Simulation summary

hexagonal Si2Ta | GGA-PBEsol | enthalpy of formation: -0.58 eV/atom; vs experimental value: formation enthalpy -28 kcal/mol (298 K)
pyrite-type S2Zn | r²SCAN+rVV10 | enthalpy of formation: -0.54 eV/atom
Sc2Co (I4/mcm) | GGA-PBEsol | enthalpy of formation: -0.26 eV/atom; vs experimental value: formation enthalpy -80.2 kJ/mol (give or take 0.02, by direct synthesis calorimetry)
CsHgSe3Y (Cmcm, No. 63) | vdW-DF2 | enthalpy of formation: -1.23 eV/atom